{"formula": "2H-MoS2", "xc": "r2SCAN+rVV10", "net spin moment [μB per atom]": 0.0}
{"formula": "orthorhombic Be3Cs2S4", "sg": "C222, #21", "xc": "DFT-PBE", "ΔH_f [eV/atom]": -1.1}
{"formula": "tetragonal Pb2TlSm", "sg": "P4/mmm, #123", "xc": "DFT-PBEsol", "Hubbard-I promotion energy of an f electron into empty conduction states [eV]": 6.2}
{"formula": "NaMgFeF6", "sg": "R3", "xc": "r2SCAN+U", "net spin moment [μB per atom]": 0.0}
{"formula": "TmPd2Pb", "sg": "Fm-3m", "xc": "DFT-PBE", "ρ_calc [g/cc]": 12.17, "energy relative to competing phases [meV atom⁻¹]": 24, "total DOS at the Fermi energy [per eV per atom]": 0.47}
{"formula": "tetragonal In5CoCe", "sg": "P4/mmm, #123", "xc": "DFT-PBE", "net spin moment [μB per atom]": 0.1}
{"formula": "Li2HfV2O5", "sg": "P-1", "xc": "DFT (r2SCAN)", "atomic volume [Å³/atom]": 10}
{"formula": "hexagonal FeMg3H6", "sg": "P63/mmc, #194", "xc": "hybrid DFT (HSE06)", "theoretical E_g [eV]": 1.1}
{"formula": "orthorhombic LiSi2N3", "sg": "Cmc21, #36", "xc": "DD-r2SCANH", "DD-r2SCANH minimum direct gap minus fundamental gap [eV]": 0.50}
{"formula": "tetragonal Pa2Pb3O8", "sg": "I4/mmm, #139", "case": "gap: HSE06, wavelength: 589, thickness: 500", "xc": "PBE with spin-orbit coupling, by independent particles and with the shift to HSE06's gap, at long wavelengths", "static refractive index (independent-particle approximation with spin-orbit coupling)": 2.47, "zero-frequency IPA birefringence including spin–orbit interaction": 0.054}
{"formula": "triclinic AuAgBr4", "sg": "P-1, #2", "xc": "HSEsol", "theoretical E_g [eV]": 1.2}
{"formula": "otavite (CdCO3)", "xc": "DFT (r2SCAN)", "shear modulus G [GPa]": 36, "Young's modulus (Y) [GPa]": 97}
{"formula": "orthorhombic Fe2GeN3", "sg": "Imm2, #44", "xc": "DFT (r2SCAN)", "atomic volume [Å³/atom]": 11}
{"formula": "tetragonal AgPt4ScGe", "sg": "P4/mmm, #123", "case": "no spin", "xc": "DFT (r2SCAN)", "atomic volume [Å³/atom]": 16}
{"formula": "Na2ThF6", "sg": "P321", "xc": "DD-r2SCANH with spin-orbit coupling", "theoretical E_g [eV]": 12.2}
{"formula": "triclinic WZrO4F2", "sg": "P1, #1", "xc": "DFT (r2SCAN)", "theoretical E_g [eV]": 3.3}
{"formula": "orthorhombic PtRh5Ni3", "sg": "Imm2, #44", "xc": "DFT-PBEsol", "ρ_calc [g/cc]": 12.85, "total DOS at the Fermi energy [per eV per atom]": 1.80}
{"formula": "La2CoIrO6", "sg": "P21/c", "xc": "r2SCAN+U", "ΔH_f [eV/atom]": -2.5}
{"formula": "YAu2Sn", "sg": "Fm-3m", "xc": "DFT (r2SCAN)", "bulk modulus K [GPa]": 99}
{"formula": "hexagonal NbNa3O4", "sg": "P63mc, #186", "xc": "DFT (r2SCAN)", "atomic volume [Å³/atom]": 16, "experiment": "NbNa3O4 (C2/m): volume = 12.25 Å³/atom (300 K, diffraction)"}
{"formula": "ThAsTe", "sg": "I4/mmm", "xc": "DFT-PBE", "theoretical E_g [eV]": 0.0}
{"formula": "hexagonal Al3Zr5", "sg": "P63/mcm, #193", "xc": "DFT (r2SCAN)", "ΔH_f [eV/atom]": -0.4, "experiment": "Al3Zr5 (I4/mcm): formation enthalpy = -384 kJ/mol (Knudsen effusion)"}
{"formula": "orthorhombic Re4B3", "sg": "Pnma, #62", "xc": "DFT (r2SCAN)", "net spin moment [μB per atom]": 0.0}
{"formula": "cubic Mn4ThY", "sg": "F-43m, #216", "xc": "DFT (r2SCAN)", "atomic volume [Å³/atom]": 20}